Calculated properties

[r2SCAN] scheelite SrWO4: average volume per atom = 14.7 A^3/atom
[r2SCAN+rVV10] TlSmS2 (No. 166) (remark: no self-trapped carrier was found): E_ST (hole) = 0.00 eV
[r2SCAN+rVV10] Na2BiSbSe4 (No. 10): density = 5.55 g cm⁻³, signed distance to the hull of all other phases (positive above) = 13 meV atom⁻¹, energy of cohesion = 3.09 eV per atom
[r2SCAN] TlBa2NbO6 (R-3), (01-15) surface: surface energy σ = 1.00 J m-2
[r2SCAN+U] Ba2NiTiO6 (No. 164): net magnetic moment μ = 0.00 μ_B/atom
[HSE06] Ba3Ta2O8 (No. 166): enthalpy of formation = -3.06 eV per atom
[PBEsol] orthorhombic ZnSnN2 (No. 33): shear modulus G = 67 GPa, E-modulus = 174 GPa
[r2SCAN] Pb2ZrO6 (P21/c): net magnetic moment μ = 0.00 μ_B/atom
[r2SCAN+rVV10] NaGa3Te5 (No. 198): enthalpy of formation = -0.53 eV per atom
[r2SCAN+rVV10] ZrAs2O5 (No. 2): density = 4.71 g cm⁻³, signed distance to the hull of all other phases (positive above) = 43 meV atom⁻¹, energy of cohesion = 5.49 eV per atom
[a hybrid's calculation of manganese's light (HSE06 ΔSCF on r2SCAN+U's structure, scaled to measurement)] CdBe2Se3 (No. 43): photon energy of Mn(II) emission = 2.09 eV
[r2SCAN] AgMg2InS4 (No. 8): density = 3.52 g cm⁻³, signed distance to the hull of all other phases (positive above) = 37 meV atom⁻¹, energy of cohesion = 3.64 eV per atom